First-principles data

Within DFT-LDA, TiNiAl2 [Cmcm] is found to have a V/N of 13.9 Å3/atom.
ZnHg3Te4 [R3m] was studied in DFT-LDA, where its V/N equals 32.3 Å3/atom.
HgSe [Pnma] ((100)-plane biaxial strain: -1.5%) was studied in r2SCAN+D3(BJ), where its V/N equals 27.3 Å3/atom. As measured, unstrained HgSe (F-43m) has a volume of 27.98 Å³/atom (diffraction).
Cu₂MgSiSe₂Te₂ [Fmm2] was studied in MACE-MPA-0 (machine-learned potential), where its V/N equals 25.4 Å3/atom.
Within SCAN+rVV10, Ti₃STe₅ [P3m1] is found to have a V/N of 26.0 Å3/atom.
Co3PtN [Pm-3m] (+2% biaxial strain in the (001) plane) was studied in r2SCAN meta-GGA, where its V/N equals 11.2 Å3/atom.
CuPb₂As₃ [Cc] was studied in MACE-MPA-0 (machine-learned potential), where its V/N equals 28.2 Å3/atom.
Hf₂NbC₃ [P-3m1] was studied in DFT (PBEsol), where its V/N equals 11.8 Å3/atom.
Within WC, CuAu-type InCuS₂ is found to have a V/N of 20.7 Å3/atom. In experiments on InCuS2 (I-42d), the volume is 21.20 Å³/atom (diffraction).
HfZrBi [I4/mmm] was studied in TM, where its V/N equals 23.1 Å3/atom.
B1 SrO was studied in r2SCAN meta-GGA, where its V/N equals 17.2 Å3/atom. Experiment gives SrO (Fm-3m) a volume of 17.01 Å³/atom (diffraction).
Sc₃NbN₄ [Cmmm] was studied in vdW-DF3-opt1, where its V/N equals 10.9 Å3/atom.
Sr₂CN₂Cl₂ [C2/m] was studied in r2SCAN meta-GGA, where its V/N equals 21.2 Å3/atom. When it is measured, the volume is 20.98 Å³/atom (diffraction).
Mn3Fe5 [R32] was studied in r2SCAN+rVV10, where its V/N equals 13.0 Å3/atom.
Within PET-OMAD-S+D3(BJ) (machine-learned potential), YAgTiS4 [Imma] is found to have a V/N of 20.4 Å3/atom.
Within PET-OMat-S (machine-learned potential), BaNi3 [R-3m] (-2% uniaxial strain along [0001]) is found to have a V/N of 19.3 Å3/atom.
Ti₄CuInC₂ [P-6m2] was studied in DFT-LDA, where its V/N equals 13.3 Å3/atom.
Within DFT-LDA, Mo₂AlC MAX phase is found to have a V/N of 12.7 Å3/atom.
Within r2SCAN meta-GGA, NbB₄ [P6₃/mmc] is found to have a V/N of 8.8 Å3/atom.
stannite Cu₂ZnSnS₄ was studied in r2SCAN meta-GGA, where its V/N equals 19.8 Å3/atom. As measured, Cu2ZnSnS4 (I-4) has a volume of 20.02 Å³/atom (293 K, diffraction).
Within DFT (PBEsol), V₂GeC MAX phase is found to have a V/N of 11.5 Å3/atom.
Ba₂Sn₃O₈ [C2/m] ((001)-plane biaxial strain: +1.5%) was studied in SevenNet-l3i5 (machine-learned potential), where its V/N equals 17.1 Å3/atom.
Within r2SCAN+D3(BJ), HfZrSe₃Te [P3m1] (uniaxial [1-100] strain of -1.5%) is found to have a V/N of 26.5 Å3/atom.
Within DFT (PBEsol), Sc6SbAs2Se3 [C2/m] is found to have a V/N of 20.5 Å3/atom.
Within r2SCAN meta-GGA, InGa₃P₂Bi₂ [Amm2] is found to have a V/N of 27.1 Å3/atom.
Within r2SCAN meta-GGA, Hf₄GaAlN₂ [P-6m2] is found to have a V/N of 15.5 Å3/atom.
Within DFT (PBEsol), Sc₂NiAl₈ [P4/mmm] is found to have a V/N of 16.3 Å3/atom.
Ti₆BSi₂ [P-62m] was studied in DFT (PBEsol), where its V/N equals 14.3 Å3/atom. Measurements on it find a volume of 14.86 Å³/atom (diffraction).
HfZrCu₂ [P4mm] was studied in MACE-MPA-0 (machine-learned potential), where its V/N equals 17.1 Å3/atom.
Mg₂Pb₅S₄Se₃ [R3m] was studied in HSE06 hybrid DFT, where its V/N equals 25.2 Å3/atom.
Pd ((111)-plane biaxial strain: +0.75%) was studied in optB86b-vdW, where its V/N equals 15.0 Å3/atom. In the lab, unstrained Pd (Fm-3m) shows a volume of 14.75 Å³/atom (diffraction).
Nb₂Ru₂CN₃ [P2/m] was studied in r2SCAN meta-GGA, where its V/N equals 10.3 Å3/atom.